Simulation summary

TiFeP (P-62m), S substituting for P (next to 3 Fe and 6 Ti), 1 in 9; PBEsol+DMFT; largest long-lived d-shell local moment in the paramagnetic state 0.398 μ_B; largest instantaneous d-shell moment m_inst 1.736 μ_B
Cd₂ZnTe₃ (Cc, no. 9); Stillinger-Weber (force field); atomic volume 32.0 A^3/atom
CaTiO3 (R-3), neutral O interstitial, 40-atom cell; HSE06; greatest distance moved by any host atom 0.866 Å
SrCuGaSi₂ (I4̄m2, no. 119); PBEsol; formation energy per atom -0.36 eV per atom
Ag₂CdP₂S₆ (C2/c, no. 15), two-dimensional (2D) nanosheet, 1 layer; HSE03; theoretical direct band gap 2.969 eV; vs measured: bulk Ag2CdP2S6 (C2/c): band gap = 2.49 eV (298 K, diffuse reflectance)
HgZn3S4 (P3m1), (11-20) surface, 5.8 Å film; PBEsol; theoretical bandgap 2.10 eV
Mg₈La, thin film exposing the (110) face, about 14 Å thick ({100} on the underlying cubic axes), with Cd for the outermost Mg; BEEF-vdW; electron work function 3.95 eV
Co₂HfGe₂ (Fmmm, no. 69); r2SCAN; lattice constant a 5.340 Å; unit-cell edge length b 5.341 Å; unit-cell edge length c 9.934 Å; mass per unit volume 10.35 g/cm3; average nearest-neighbor distance 2.410 Å; average nearest-neighbor distance around Ge (CN = 5) 2.306 Å
SrRh₂SiGe (I4mm, no. 107), neutral Si vacancy (V_Si), 25-atom cell, from the pure elements; PET-MAD-S 1.6 (machine-learned potential); formation energy E_f 2.99 eV
SrAl₂Te₄, thin film exposing the (100) face, about 12 Å thick (on the ordered crystal's own axes), with S for the outermost Te; TASK; theoretical direct band gap 3.429 eV
Fe₃PtNi₂, thin film exposing the (110) face, about 7 Å thick (on the ordered crystal's own axes), with W for the outermost Fe; HSE06 (remark: doubtful); electron work function 4.71 eV
LaCoBN (P4/nmm, no. 129), (100) face, 5.5 Å film; HSEsol+SOC; electron work function 3.08 eV
Sr₂MgAg₃Bi₄ (C222, no. 21), Hf dopant on a Sr site (Hf_Sr), 1 in 6; HISS; density of states within about 0.4 eV of the Fermi energy 0.139 states/eV per atom
ZrS₂ (R3̄m, no. 166), two-dimensional (2D) nanosheet, 2 layers; MS2; CBM depth below vacuum 5.33 eV
In₇NP₆ (Imm2, no. 44), neutral P on the In site (P_In) (site 4 of 4), 28-atom cell; mBEEF; theoretical widest band gap in the vicinity of the Fermi level 0.418 eV; theoretical occupied-unoccupied gap 0.418 eV
Ca₂Pd₂Ag (C2/m, no. 12), Cu dopant on an Ag site (Cu_Ag), 1 in 6; HSE06 (remark: doubtful: it includes the strain energy of another functional's geometry); ΔE_sub 0.14 eV
MgNd2TiO6 (P21/c); rigid-ion Morse (force field); B_0 140 GPa
Ba3ScPb2O9 (P-3m1), neutral Pb vacancy, 30-atom cell; LAK (remark: doubtful: the cell, or its vacuum, may be too small for this result); density of states within about 0.4 eV of the Fermi energy 0.491 states/eV per atom
LaYIr2P2O2 (P4mm), Se substituting for P (site 1 of 2), 1 in 8; vdW-DF-cx (remark: doubtful: it includes the strain energy of another functional's geometry); ΔE_sub 1.14 eV
YNb₂Pd₉ (I4/mmm, no. 139), Zn dopant on a Pd site (Zn_Pd) (site 1 of 4), 1 in 18; r2SCAN; density of states within about 0.4 eV of the Fermi energy 0.428 states/eV per atom
CaAl2B2O7 (R-3c); HSE06; theoretical bandgap 6.58 eV
LaAuSi (P6̄m2, no. 187); PBEsol; density of states within about 0.2 eV of the Fermi energy 0.688 states/eV per atom; Fermi velocity averaged over the Fermi surface 2.935 10⁵ m/s; Voigt–Reuss–Hill shear modulus 42.18 GPa; polycrystalline Young's modulus (Hill) 110.4 GPa; C11 181.3 GPa; C12 88.04 GPa
La2Rh (R-3m), (11-20) surface, 8.5 Å film; PBEsol; E_surf 1.02 J/m²
RhCu₅ (P4/mmm, no. 123), (101) face, 10.0 Å film; HSE06; theoretical bandgap 0.00 eV